DFT results

We ran HSE06 on Sr3InP3 (Cmce) and found that its calculated bandgap is 1.4 eV.
We ran HSE06 on PdSeO4 (C2/c) and found that its calculated bandgap is 3.3 eV.
When Rb2MnSc2Te6 (C2/m) is calculated with HSE06, the calculated bandgap is 0.0 eV.
When Mg3MnBr8 (R-3m) is calculated with HSE06, the calculated bandgap is 4.8 eV.
When Ba2OIF (Cmme) is calculated with r2SCAN+rVV10, the calculated bandgap is 3.9 eV.
When FeSiB (C2/m) is calculated with r2SCAN, the calculated bandgap is 0.0 eV.
We ran HSE06 on 6H hexagonal perovskite Ba3SrTa2O9 and found that its calculated bandgap is 5.7 eV.
When AmOBr (P4/nmm) is calculated with HSE06, the calculated bandgap is 2.3 eV.
When C16H24Cl4CuN2 (C2) is calculated with r2SCAN+rVV10, the calculated bandgap is 1.3 eV. In the lab, it shows an optical gap of 2.53 eV (ligand-to-metal charge-transfer edge).
We ran HSE06 on RaAg2GeS4 (I-42m) and found that its calculated bandgap is 1.7 eV.
We ran r2SCAN on ScPtGaSi (Amm2) and found that its calculated bandgap is 0.0 eV.
When ZnFe(CO3)2 (P-1) is calculated with HSE06, the calculated bandgap is 4.0 eV.